First-principles data

DFT-PBEsol gives Fe2B (space group No. 140) (FM configuration) an a-axis lattice constant of 4.984 Å, a lattice parameter c of 4.156 Å, a mass density of 7.881 g/cc and a nearest-neighbor distance averaged over all atoms of 2.113 Å. Experiment gives Fe2B (I4/mcm) a = 5.11 Å and a density of 7.3 g/cm³ (298 K).
DFT-HSE06 gives K2MnSe2 (space group No. 72) (remark: not the ground state) a calculated bandgap energy of 2.53 eV.
DFT (LDA) gives Nb2SnS6 (space group No. 12) a DOS near EF (about ±0.2 eV) of 0.450 states/eV per atom.
r2SCAN+D3(BJ) predicts that C6H8N2 (space group P21/c) (at 3 GPa) has a V/N of 7.3 Å³/atom. In the lab, C6H8N2 (P21/c) at ambient pressure shows a volume of 9.54 Å³/atom (183 K, diffraction).
SCAN predicts that InAlP2 (space group P3m1) (on the lattice of InAlAs2) has an electron effective mass of 0.12 m_0.
DFT-r2SCAN gives B2 TiAl (space group No. 221) (remark: doubtful: the cell is unstable against strain in DFT) a second-order elastic constant C11 of 103.3 GPa, a second-order elastic constant C12 of 129.2 GPa and a second-order elastic constant C44 of 80.08 GPa.
DFT-PBEsol gives In4Hf2WO12 (space group No. 1) a V/N of 12.1 Å³/atom.
LDA (VWN) gives Pd7Cu (space group No. 139) a DOS near EF (about ±0.2 eV) of 1.505 states/eV per atom.
DFT-HSE06 predicts that NaBiZr2O6 (space group No. 12) has a calculated bandgap energy of 4.28 eV.
MACE-MPA-0 (machine-learned potential) gives Ga2Al4N3As3 (space group No. 8) (remark: doubtful: it relaxed to a cell whose proportions differ from the given one's by over 8%) a minimum optical phonon frequency ω_min at the Γ point (imaginary modes negative) of 60.83 cm-1.
DFT-PBEsol predicts that Rb2LiHoF6 (space group Fm-3m) has a V/N of 15.4 Å³/atom.
rev-vdW-DF2 gives HgB2C8N8 (space group No. 164) a calculated bandgap energy of 4.49 eV.
MACE-MPA-0 (machine-learned potential) predicts that Zn2AuGaSe4 (space group No. 38) has a V/N of 25.2 Å³/atom.
r2SCAN+rVV10+SOC predicts that La2Au6Al (space group No. 164) (remark: doubtful: it includes the strain energy of another functional's geometry) has a ΔHf of -0.71 eV per atom.
DFT-r2SCAN gives B20 PtAl (space group No. 198) (ε = -2.4% along [001], all other strain components zero) a DOS near EF (about ±0.2 eV) of 0.179 states/eV per atom, an E(ε) − E(0) of 9.000 meV per atom and a uniaxial stress σ (positive in tension) of -8.570 GPa.
MACE-MPA-0 (machine-learned potential) predicts that TaBAsO (space group No. 129) (remark: doubtful: it relaxed to a cell whose proportions differ from the given one's by over 8%) has a minimum optical phonon frequency ω_min at the Γ point (imaginary modes negative) of -567.4 cm-1.
DFT (LDA) gives Y3Au2Cd3 (space group No. 189) (remark: doubtful) a DOS near EF (about ±0.2 eV) of 0.829 states/eV per atom.
HSE06+D3 predicts that LaH2Br (space group No. 166) has a V/N of 18.7 Å³/atom.
LAK predicts that Ag has a DOS near EF (about ±0.2 eV) of 0.275 states/eV per atom and a Fermi velocity averaged over the Fermi surface of 14.41 10⁵ m/s.
HISS gives Zr2OsCo (space group No. 166) ((110) biaxial strain, ε = -1.5%) (remark: not the ground state) a DOS near EF (about ±0.4 eV) of 0.370 states/eV per atom and a largest local spin magnetic moment μ_spin of 1.846 μ_B.
TM gives LaFe4Al8 (space group No. 139) ((001) biaxial strain, ε = -1.5%) a net magnetic moment μ of 0.45 μB per atom.
DFT-r2SCAN predicts that In2B3N5 (space group No. 119) (at a pressure of 4 GPa) has a relative volume change of -1.559 %.
DFT-PBEsol gives Hf2MnAu9 (space group No. 123) (remark: doubtful) a nearest-neighbor distance averaged over all atoms of 2.883 Å and a lattice parameter c of 12.05 Å.
DFT-r2SCAN gives Mn2PdAl3 (space group No. 123) (non-spin-polarized) (remark: doubtful: it includes the strain energy of another functional's geometry) an energy referenced to the solution from a ferromagnetic initial guess of 700.3 meV per Mn atom.